Computed values

* Cs6HgO2 (P-31m), (10-13) surface: r²SCAN+rVV10 (remark: perhaps lowered by a distortion) surface energy per unit area 0.2 J/m²
* MgRb2SiTe4 (I-42m): DFT-r2SCAN G 11 GPa, Young's modulus (Y) 27 GPa
* MgMnSi (P4/nmm): DFT-r2SCAN atomic volume 17 Å^3/atom
* Er3RhZn2 (P-3m1): linear response in r²SCAN electron-phonon coupling strength 0.43
* NiAs-type palladium monotelluride: the Boltzmann equation for a metal (on r²SCAN's electron-phonon coupling, with PBEsol's spin-orbit correction) electron λ_mfp (300 K, r2SCAN, any SOC correction applied) 4.0 nm, phonon-limited electrical resistivity at 300 K 34.49 μΩ-cm, r2SCAN square-wire resistivity ρ (w = 8 nm, T = 300 K, any SOC correction included) 39.0 μΩ-cm, r2SCAN Drude scattering time τ of electrons at 300 K, including any SOC correction 5.0 fs, ρ_max/ρ_min over directions (r2SCAN, SOC-corrected where applicable) 1.45, electrical resistivity due to phonon scattering at 300 K in the direction of highest conductivity (r²SCAN plus any spin-orbit coupling correction) 27.40 μΩ-cm [measured: resistivity = 61.7 μΩ cm (NiAs-type hexagonal, single crystal, 300 K, four-probe resistivity)]
* Re2Tc (R-3m): DFT-r2SCAN atomic volume 15 Å^3/atom
* baddeleyite-type NbON (P21/c): DFT-r2SCAN max. principal κ_L (300 K, BTE, r2SCAN) 20.46 W/m-K
* CdZnTe2 (I-42d): Boltzmann equation in the hybrid HSE06 ratio of coherences' conductivity κ_C to total lattice thermal conductivity at 300 K (Boltzmann equation, HSE06) 2.00 %, κ_L anisotropy (max/min) at 300 K from the HSE06 phonon BTE 1.06, lowest directional lattice thermal conductivity at 300 K from the Boltzmann transport equation with HSE06 5.73 W/m-K, mean ratio of phonon linewidth to phonon frequency at 300 K from the Boltzmann equation with HSE06 force constants 1.20 %, average lattice thermal conductivity at 300 K (HSE06) 5.96 W/m-K [measured: Cd0.5Zn0.5Te (alloy, F-43m): thermal conductivity = 2.473 W/(m K) (295 K, photopyroelectric diffusivity and effusivity)]
* scheelite zirconium germanate: an optimally tuned hybrid (PBE-based) tuned percentage of short-range HF exchange 26.4 %, mean-square spread of the Wannier orbital chosen for optimal tuning 1.02 Å²
* GaO3Si (I41/a): r²SCAN+rVV10 calculated energy band gap 3.9 eV
* ordered BeSn0.5Si0.5P2 (I-4): DFT-r2SCAN aa component of the lattice thermal conductivity tensor at 300 K (BTE with r2SCAN force constants) 46.27 W/m-K, r2SCAN lattice thermal conductivity κ_L in the b direction at 300 K from the phonon Boltzmann equation 46.27 W/m-K, lattice thermal conductivity along [001] at 300 K obtained by solving the BTE with r2SCAN force constants 36.89 W/m-K, Λ_50 at 300 K (phonon BTE, r2SCAN) 512.2 nm, Tr(κ_L)/3 of the isotopically pure material at 300 K (BTE, r2SCAN functional) 47.53 W/m-K, four-phonon scattering rate of heat-carrying phonons normalized to their total rate at 300 K (Boltzmann equation, r2SCAN functional) 4.6 %
* AsBi3In4 (210) surface (P-43m): r²SCAN+rVV10 surface energy per unit area 0.6 J/m²